Calculated properties

crystal, space group, case, functional, remark, result, lab value
lithium trisilicate (Li2Si3O7), Pbcm, -, GGA-PBEsol, -, theoretical electronic band gap 5.26 eV, -
Cd4In2AsPN8, Pm, -, HSE, -, theoretical smallest direct gap 1.305 eV, -
TiTaCo4Ag2, P-4m2, -, MACE-MPA-0 (machine-learned potential), -, elastic tensor component C44 76.00 GPa; Poisson's ratio (Hill) 0.357, -
Sc6Ni2Ga3Sn, I4mm, -, MACE-MPA-0 (machine-learned potential), -, E_f -0.56 eV atom⁻¹, -
Au2MnGeSe4, I-42m, -, GGA-PBEsol, -, average volume per atom 24.3 A^3/atom, -
BaMnOsO6, P312, -, SCAN, doubtful: it includes the strain energy of another functional's geometry, E_f -1.95 eV atom⁻¹, -
Mn2Fe4CoNi5, Pmm2, -1% uniaxial strain along [010], HSE, -, net magnetic moment μ 2.01 μB per atom, -
HfTaSnS6, P3m1, on the lattice of HfTaSnSe6, r2SCAN+D3(BJ), -, average DOS within approximately ±0.2 eV of the Fermi level 0.285 states/eV per atom, -
K2Li2HfS4, C2/m, -, HISS, without LO-TO splitting, ω_max(Γ) 483 cm-1, -
CaTa7O9, P4/mmm, -, r²SCAN, -, average volume per atom 12.5 A^3/atom, -
Ir2Ni4Al2C, P4/mmm, -, r²SCAN, -, crystal density 10.81 g/cm³; average nearest-neighbor distance 2.183 Å; lattice parameter a 3.733 Å; lattice constant c 7.556 Å; average distance from the Al site to its 12 nearest neighbors 2.653 Å, -
RbCuF6, R-3, on the lattice of RbAuF6, evGW0@r2SCAN, -, theoretical electronic band gap 5.13 eV, -
NiAs-type niobium monosulfide, P63/mmc, started as NiAs type, GGA-PBEsol, -, average DOS within approximately ±0.2 eV of the Fermi level 0.660 states/eV per atom; average Fermi velocity 5.234 10⁵ m/s; Hill-averaged shear modulus GH 111.3 GPa; aggregate Young's modulus Y (VRH) 281.6 GPa; elastic tensor component C11 279.2 GPa; elastic tensor component C12 140.1 GPa, -
Zr6MnSn2, P-62m, at 6 GPa, PET-OMat-S (machine-learned potential), -, average volume per atom 20.5 A^3/atom, -
CaNa2Se2, P-3m1, -, GGA-PBEsol, -, E_f -1.39 eV atom⁻¹, -
HfZr2Rh3, Immm, -1% biaxial strain in the (001) plane, r²SCAN, -, lattice parameter a 3.220 Å; lattice parameter b 4.329 Å; lattice constant c 15.21 Å; crystal density 10.49 g/cm³; average nearest-neighbor distance 2.715 Å; shortest Hf nearest-neighbour distance 2.697 Å, -
Li2CdGeS3Se, Cm, -, HSE, -, theoretical smallest direct gap 3.011 eV; Hill-averaged shear modulus GH 19.29 GPa; aggregate Young's modulus Y (VRH) 50.15 GPa; Poisson's ratio (Hill) 0.300; longitudinal sound speed in the polycrystalline material 4.374 km/s; polycrystalline shear wave velocity 2.337 km/s, -
GaB2P2Sb, P3m1, -, GGA-PBEsol, -, bulk modulus 108 GPa, -
Sc3GaAl4N8, Cm, +1% biaxial strain in the (010) plane, r²SCAN, -, theoretical smallest direct gap 3.706 eV, -
VSn2PtS8, P-3m1, no spin, TM, -, theoretical electronic band gap 0.00 eV, -
Be2Zn3S5, R3m, at 5 GPa, HSE, -, theoretical smallest direct gap 4.272 eV; hole eff. mass (directional harmonic avg.) 0.502 m₀, -
Mg4S2I3Br, Cm, on the lattice of Mg4Se2I3Br, r2SCAN+D3(BJ), -, theoretical electronic band gap 3.18 eV, -
Pb5CdSeTe5, P3m1, on the lattice of Pb5ZnSeTe5, TPSSh, -, theoretical electronic band gap 1.00 eV, -
rock-salt RbF, Fm-3m, +1% uniaxial strain along [110], GGA-PBEsol, -, static dielectric constant 7.1, "unstrained RbF (NaCl structure, Fm-3m): static permittivity 6.5 (300 K, 500 Hz to 20 MHz)"
Ni8Al, I4/mmm, -, r²SCAN, -, elastic tensor component C13 169.3 GPa; elastic tensor component C33 288.4 GPa; elastic tensor component C44 144.2 GPa; maximum site-projected spin moment 0.585 μ_B; Poisson's ratio (Hill) 0.293; longitudinal sound speed in the polycrystalline material 6.333 km/s, -
iron diboride (FeB2), P6/mmm, -, vdW-DF2, doubtful: it relaxed to a cell whose proportions differ from the given one's by over 8%, elastic tensor component C12 262.6 GPa; elastic tensor component C13 131.7 GPa; elastic tensor component C33 217.8 GPa; elastic tensor component C44 52.97 GPa; maximum site-projected spin moment 0.716 μ_B; Poisson's ratio (Hill) 0.348, -
TiSOCl6, P-1, at 1 GPa, r2SCAN+D3(BJ), -, average volume per atom 22.7 A^3/atom, -
Ni7GaAs2, I4/mmm, "+2% biaxial strain in the (001) plane, other dimensions held", r²SCAN, -, average nearest-neighbor distance 2.394 Å; shortest Ga nearest-neighbour distance 2.525 Å; distance from Ga to its farthest first-shell neighbor 2.620 Å, -
Si2C3, Imm2, at 3 GPa, optB88-vdW, -, average DOS within approximately ±0.2 eV of the Fermi level 0.147 states/eV per atom, -
MnFe5GeGa, Amm2, +1% uniaxial strain along [010], HSE, -, theoretical electronic band gap 0.00 eV, -
TiAg, Pm-3m, -, rev-vdW-DF2, -, E_f 0.13 eV atom⁻¹, "TiAg (P4/nmm): formation enthalpy -3.199 kJ/mol (powder, direct synthesis calorimetry)"
Al5PSb4, I-4, at 4.5 GPa, TASK, -, hole eff. mass (directional harmonic avg.) 0.298 m₀, -